compound	space group	case	functional	remark	lattice parameter a [Å]	b-axis lattice constant [Å]	cell parameter along the c axis [Å]	lab value
orthorhombic Sr₃Li₄Sb₄	Immm, orthorhombic	cell setting with a < b < c	r2SCAN meta-GGA	without dispersion, so weakly bound layers or chains may lie too far apart	4.825	7.521	15.877	a = 4.88, b = 7.5, c = 15.84 Å (diffraction, on the paper's own axes)